Compound & Space group & Method & Result & measured \\
\hline
Zn2GaO2N & Cmc21 & hybrid DFT (HSE06) & calculated E$_{g}$ (direct) 2.61 eV; density ρ 5.79 g/cm3; formation energy with respect to competing phases 19 meV atom⁻¹ & - \\
Ba1 Se3 & P$\bar{4}$2$_{1}$m, No. 113 & hybrid DFT (HSE06) & calculated band-gap energy 1.91 eV & band gap 1.6 eV (powder, optical absorption edge) \\
Al5Se8 & P-4 & r²SCAN+rVV10 & calculated band-gap energy 0.00 eV & - \\
As1 Cd1 Sb1 Zn1 & P2$_{1}$2$_{1}$2$_{1}$, No. 19 & hybrid DFT (HSE06) & calculated band-gap energy 0.59 eV & - \\